First-principles data

Li1 Mn1 Nb1 O4 (space group Imma, #74) | MACE-MPA-0 (machine-learned potential) (remark: not the ground state) | bulk modulus B0 84 GPa
Ti2CdSi (space group Pmmm), +3.6% shear strain between [010] and [100] | r2SCAN meta-GGA | calculated energy gap 0.00 eV
In5AlN6 (space group R3), -3.6% biaxial strain in the (0001) plane | PET-OMAD-S (machine-learned potential) | elastic strain energy 33.50 meV/atom | average in-plane stress (tensile positive) -10.60 GPa
rutile-type silica | HSE06@PBE | calculated energy gap 7.16 eV; vs measured: optical gap 8.75 eV (single crystal, 290 K, optical absorption threshold)
Al4 Ga1 P4 Sb1 (space group Cm, #8), under biaxial strain of -4.5% in the (001) plane | PET-OMAD-S (machine-learned potential) | elastic strain energy 32.62 meV/atom | average in-plane stress (tensile positive) -5.569 GPa
Ba1 Ca2 O9 Ti3 (space group Cmmm, #65) | rigid-ion Morse (force field) | VRH shear modulus G 94.24 GPa | Hill Young's modulus EH 239.0 GPa | Poisson's ratio (Hill) 0.268 | longitudinal wave speed cL in a polycrystal 7.943 km s⁻¹ | polycrystalline shear wave velocity 4.473 km s⁻¹ | elastic Debye temperature θD 649.5 K
NdNaOS (space group P4/nmm) | DFT (PBEsol) | unit-cell parameter a 3.989 angstrom | c 9.145 angstrom | ρ_calc 4.913 g/cm^3 | average nearest-neighbor distance ⟨dNN⟩ 2.504 angstrom
As4 Mg3 Pd3 (space group P-43m, #215) | PET-OMat-S (machine-learned potential) | cell volume per atom 21.5 Å3/atom
In1 N4 Sc2 Y1 (space group Pmm2, #25), under biaxial strain of +1% in the (001) plane | rSCAN | direction-averaged hole mass mh (harmonic mean) 0.395 m_e | elastic strain energy 2.980 meV/atom | average in-plane stress (tensile positive) 4.153 GPa
Fe2 Ni1 (space group I4/mmm, #139), initial structure: I4/mmm | WC | cell volume per atom 11.0 Å3/atom
C2 Ge1 Mn6 Si1 (space group P4/mmm, #123) | DFT (PBE) | cell volume per atom 10.7 Å3/atom
Mo2 S1 Se2 Te1 (space group P3m1, #156), under biaxial strain of +0.5% in the (0001) plane | PBE+D3(BJ) (remark: without LO-TO splitting) | top zone-centre optical mode 415 1/cm
Sc1 V1 Zn2 (space group P4/mmm, #123), +1.2% [100]/[001] shear strain | DFT (PBEsol) | density of electronic states g(E) within roughly 0.2 eV on either side of the Fermi level 0.860 states/eV per atom | average Fermi velocity 2.034 10⁵ m/s | near-EF spin polarization -15.27 % | maximum site-projected spin moment 1.348 Bohr magnetons | elastic strain energy 0.595 meV/atom | τ_shear 1.017 GPa
Al4 Ni1 Ru1 (space group I4/mmm, #139), under biaxial strain of -0.5% in the (001) plane | DFT (PBE) | density of electronic states g(E) within roughly 0.2 eV on either side of the Fermi level 0.449 states/eV per atom
rutile titanium dioxide, under biaxial strain of -1% in the (001) plane | PET-OMat-S (machine-learned potential) | cell volume per atom 10.6 Å3/atom; vs measured: unstrained TiO2 (P42/mnm): volume 10.40 Å³/atom (diffraction)
Mg1 O2 Zn1 (space group R3m, #160), under biaxial strain of -0.75% in the (10-10) plane | DFT (PBEsol) | c 15.59 angstrom | ρ_calc 4.291 g/cm^3 | average nearest-neighbor distance ⟨dNN⟩ 1.964 angstrom | shortest Mg–X distance (X in the first shell) 1.961 angstrom | first-shell Mg bond distance (max.) 1.970 angstrom | εzz (z normal to the (10-10) plane) 0.773 %
Li1 O8 P2 V2 (space group P21, #4) | PBE+U | maximum site-projected spin moment 2.670 Bohr magnetons
CuVOTe (space group P4/nmm) | CHGNet 0.3.0 (machine-learned potential) (remark: without LO-TO splitting) | top zone-centre optical mode 441 1/cm
RuNiGe4 (space group R-3m) | SCAN | calculated energy gap 0.00 eV
Br1 Cl5 Na6 (space group Cmmm, #65), under biaxial strain of -1.5% in the (010) plane | DFT (PBE) (remark: doubtful) | direction-averaged hole mass mh (harmonic mean) 1.329 m_e
Co1 Ge8 Ni4 Tb9 (space group Immm, #71) | DFT (PBE) | E_form -0.73 eV/atom
Br6 Ce1 La1 (space group P-6, #174), uniaxially strained by -1% along [11-20] | DFT (PBE) | cell volume per atom 31.9 Å3/atom
Pd2GeSi (space group Pmc21) | WC (remark: doubtful: it includes the strain energy of another functional's geometry) | E_form -0.50 eV/atom
Al3InN4 (space group Pm-3m), -3% uniaxial strain along [110], other dimensions held | SCAN | calculated energy gap 2.76 eV
cinnabar-type mercury telluride | GW (G0W0@PBE) | calculated energy gap 0.70 eV; vs measured: HgTe (phase not stated): band gap 0.0 eV (zero-gap material)
Cs2 I6 Li1 Sb1 (space group Fm-3m, #225), at 3 GPa | DFT (PBEsol) | cell volume per atom 36.0 Å3/atom
Ge3 Si7 (space group R3m, #160), under biaxial strain of -1.6% in the (010) plane | DFT (PBEsol) | cell volume per atom 20.4 Å3/atom
PbSe, sheet | rVV10 | electron band mass 0.13 m_e
Ag1 Au3 Bi1 In1 (space group P-6m2, #187), lattice parameters set to AgCu3InBi values | DFT (PBE) | average nearest-neighbor distance ⟨dNN⟩ 2.727 angstrom | average distance from the Au site to its first coordination shell 2.938 angstrom
Al2 B1 La1 (space group P6222, #180), uniaxially strained by -2% along [11-20] | DFT (PBEsol) | calculated energy gap 0.00 eV
C2 Si1 W1 (space group P3m1, #156), under biaxial strain of +1% in the (0001) plane | r2SCAN meta-GGA (remark: doubtful: the average over energy may be far from the value at the Fermi level itself, and can even change the other way) | density of electronic states g(E) within roughly 0.2 eV on either side of the Fermi level 0.359 states/eV per atom
Re1 S2 Te2 W1 (space group P-6m2, #187) | PBE+D3(BJ) | ρ_calc 9.618 g/cm^3 | average nearest-neighbor distance ⟨dNN⟩ 2.566 angstrom | unit-cell parameter a 3.236 angstrom | c 13.12 angstrom | ⟨d⟩ from the W site to its 6 NNs 2.428 angstrom